Task: estimate the DFT (PBE) result for Mg2CdZnO4 [R-3m].
Answer: conduction-band effective mass 0.26 m_0

Q: What does DFT (PBEsol) give for LuScSi2O7 [C2]?
A: The conduction-band effective mass is 2.10 m_0.

Task: estimate the DFT (PBEsol) result for In₄PAs₃ [R3m, rhombohedral] (+1.5% equibiaxial strain in (0001)).
Answer: cell volume per atom 28.1 Å³ per atom

Task: estimate the GLLB-SC result for Y₂ZnSe₄ [I4̄2m, tetragonal].
Answer: conduction-band effective mass 0.86 m_0

Q: What does DFT (PBEsol) give for Ga₂CoMn [I4/mmm, tetragonal] (-1.5% uniaxial strain parallel to [001])?
A: The cell volume per atom is 12.4 Å³ per atom.
Experiment gives unstrained Ga2CoMn (Fm-3m) a volume of 12.47 Å³/atom (diffraction).

Q: What does r2SCAN meta-GGA give for Hg₆Se₅Te [P3m1, trigonal]?
A: The calculated band gap is 0.00 eV.

Task: estimate the r2SCAN meta-GGA result for Re₂AuNaO₈ [I4̄, tetragonal] (pressure: 3 GPa).
Answer: calculated band gap 1.51 eV

Q: What does r2SCAN meta-GGA give for PbSnSeTe [R3m]?
A: The conduction-band effective mass is 0.13 m_0.